Compound, Symmetry, System, Method, Result, experiment
TaCs2OCl5, "I4mm, tetragonal", -, hybrid DFT (HSE06), lattice constant a 7.192 Å; unit-cell edge length c 11.05 Å; crystallographic density Dx 3.719 g/cm3; average nearest-neighbor distance 2.551 Å, -
yttrium iron germanide YFe2Ge2, "I4/mmm, tetragonal", +1.5% isotropic strain within the (001) plane, DFT (PBEsol), lattice constant a 4.011 Å; crystallographic density Dx 7.356 g/cm3; average nearest-neighbor distance 2.467 Å; smallest first-neighbour distance of iron 2.305 Å; maximum distance from Fe to its first-shell neighbors 2.305 Å; perpendicular strain ε⊥ along the (001) normal -2.106 %, "unstrained YFe2Ge2 (I4/mmm): a = 3.966, c = 10.43 Å (polycrystal, powder X-ray diffraction)"
C4H10NO5Re, "Pca21, orthorhombic", under an applied pressure of 1 GPa, r2SCAN+D3(BJ), lattice constant a 12.15 Å; cell length b 5.535 Å; unit-cell edge length c 10.86 Å; crystallographic density Dx 3.079 g/cm3; average nearest-neighbor distance 1.248 Å; smallest first-neighbour distance of hydrogen 1.029 Å, "C4H10NO5Re (Pca21): a = 12.44, b = 5.748, c = 11.042 Å (100 K, diffraction, on the paper's own axes)"
strontium palladium bismuth antimonide Sr4Pd8Bi3Sb, "Fmm2, orthorhombic", -, DFT (r2SCAN), lattice constant a 9.525 Å; cell length b 14.35 Å; unit-cell edge length c 11.42 Å; crystallographic density Dx 8.297 g/cm3; average nearest-neighbor distance 2.817 Å; smallest first-neighbour distance of antimony 2.693 Å, -
CoPdO2 delafossite, -, -2% uniaxial strain parallel to [0001], DFT (r2SCAN), lattice constant a 2.843 Å; unit-cell edge length c 17.40 Å; crystallographic density Dx 8.072 g/cm3; average nearest-neighbor distance 1.908 Å; smallest first-neighbour distance of palladium 1.969 Å; maximum distance from Pd to its first-shell neighbors 1.969 Å, "unstrained CoPdO2 (delafossite 3R, R-3m): a = 2.831, c = 17.746 Å (hexagonal setting, powder X-ray diffraction)"
polonium, "P3221, trigonal", -, DFT (PBEsol), lattice constant a 4.489 Å; unit-cell edge length c 6.200 Å; crystallographic density Dx 9.623 g/cm3; average nearest-neighbor distance 3.121 Å, Po (phase not stated): density = 9.2 g/cm³ (one of several solid forms)
hafnium zirconium titanium nitride Hf2ZrTiN4, "Pmmm, orthorhombic", -, DFT (r2SCAN), lattice constant a 3.165 Å; cell length b 4.487 Å; unit-cell edge length c 6.332 Å; crystallographic density Dx 10.19 g/cm3; average nearest-neighbor distance 2.212 Å, -
ordered InP0.4As0.6, "I-4m2, tetragonal", -, hybrid DFT (HSE06), lattice constant a 4.259 Å; unit-cell edge length c 30.08 Å; crystallographic density Dx 5.239 g/cm3; average nearest-neighbor distance 2.602 Å; smallest first-neighbour distance of phosphorus 2.573 Å; maximum distance from P to its first-shell neighbors 2.573 Å, -
yttrium nickel selenide Y5NiSe4, "I4/m, tetragonal", +0.8% isotropic strain within the (001) plane, DFT (r2SCAN), lattice constant a 9.150 Å; unit-cell edge length c 5.777 Å; crystallographic density Dx 5.625 g/cm3; average nearest-neighbor distance 2.777 Å; smallest first-neighbour distance of yttrium 2.666 Å; maximum distance from Y to its first-shell neighbors 3.039 Å, -
C2H6S2, P212121, -, r2SCAN+D3(BJ), lattice constant a 5.367 Å; cell length b 7.112 Å; unit-cell edge length c 11.70 Å; crystallographic density Dx 1.401 g/cm3; average nearest-neighbor distance 1.192 Å; smallest first-neighbour distance of carbon 1.088 Å, -
C4H7BrINTe2, "Cc, monoclinic", -1% uniaxial strain parallel to [001], hybrid DFT (HSE06), lattice constant a 18.55 Å; cell length b 6.516 Å; unit-cell edge length c 13.21 Å; crystallographic density Dx 3.003 g/cm3; average nearest-neighbor distance 1.472 Å; smallest first-neighbour distance of hydrogen 1.085 Å, -
RuIrO4, Cmmm, -, DFT (r2SCAN), lattice constant a 6.350 Å; cell length b 6.360 Å; unit-cell edge length c 3.148 Å; crystallographic density Dx 9.335 g/cm3; average nearest-neighbor distance 1.953 Å; smallest first-neighbour distance of ruthenium 1.940 Å, -
intermetallic Co3Al2, "R-3m, rhombohedral", -, DFT (r2SCAN), lattice constant a 4.941 Å; unit-cell edge length c 18.17 Å; crystallographic density Dx 5.984 g/cm3; average nearest-neighbor distance 2.460 Å; smallest first-neighbour distance of aluminum 2.456 Å; maximum distance from Al to its first-shell neighbors 2.605 Å, -
C2H4O2SSe, "Pc, monoclinic", -3% uniaxial strain parallel to [010], HSE06+D3, lattice constant a 5.714 Å; cell length b 5.247 Å; unit-cell edge length c 8.974 Å; crystallographic density Dx 2.409 g/cm3; average nearest-neighbor distance 1.277 Å; smallest first-neighbour distance of oxygen 1.431 Å, "C2H4O2SSe (Pc): a = 5.62, b = 5.429 Å (single crystal, 173 K, single-crystal X-ray diffraction, on the paper's own axes)"
Sb2SSeTe, "C2/m, monoclinic", -2% isotropic strain within the (100) plane, rev-vdW-DF2, lattice constant a 19.95 Å; cell length b 4.009 Å; unit-cell edge length c 6.940 Å; crystallographic density Dx 5.795 g/cm3; average nearest-neighbor distance 2.843 Å; smallest first-neighbour distance of tellurium 2.960 Å, -
calcium iridium indium germanide Ca2Ir4InGe3, "P-4m2, tetragonal", -, DFT (r2SCAN), lattice constant a 4.208 Å; unit-cell edge length c 10.55 Å; crystallographic density Dx 10.50 g/cm3; average nearest-neighbor distance 2.630 Å, -